LaFeSi (P4/nmm): calculated and measured properties

Lattice constant c
- calculated, PBEsol: 7.023 Å
- calculated, PBE: 7.218 Å
- calculated, r2SCAN: 7.237 Å
- experiment: 7.16 Å (tetragonal layered 111-type, powder X-ray diffraction)

Lattice constant a
- calculated, r2SCAN: 4.081 Å
- calculated, PBE: 4.091 Å
- calculated, PBEsol: 4.046 Å
- experiment: 4.062 Å (PbFCl type)
- experiment: 4.11 Å (tetragonal layered 111-type, powder X-ray diffraction)
- experiment: 4.052 Å (Cu2Sb type)